Calculated properties

antifluorite Rb2Se in Fm-3m / PBEsol / volume 42.0 Å³ per atom [lab value: volume = 42.97 Å³/atom (diffraction)]
zinc-blende GaSb in F-43m, (110) surface, 8.6 Å film / HSE06@PBE / calculated smallest direct gap 1.596 eV [lab value: bulk GaSb (sphalerite, F-43m): band gap = 0.7 eV]
W2MoSi6 in C222, (001) surface, 19.8 Å film / SCAN / work function 4.26 eV
TaW(010) surface in Cmme, orthorhombic, 9.2 Å thick film / PBEsol / density of states within about 0.2 eV of the Fermi level 0.774 states/eV per atom
Ga2AlAs3 in Pm / PBEsol / mean electron effective mass 0.05 electron masses
InAlPAs(11-20) surface in P3m1, trigonal, 4.1 Å thick film / PBE / electron affinity 3.64 eV
Sc2GaAlO6 in R3, rhombohedral, scandium-site hafnium (Hf_Sc) (site 1 of 2), 1 in every 8 substituted / PBE (remark: doubtful: the moment doesn't fit the electron count, so bands are partly filled on this k-mesh) / net spin moment of the cell 0.509 μB / largest spin moment on one atom 0.048 μB
MoSi2-type Ti2Zn / PBEsol / density of states within about 0.4 eV of the Fermi level 0.929 states/eV per atom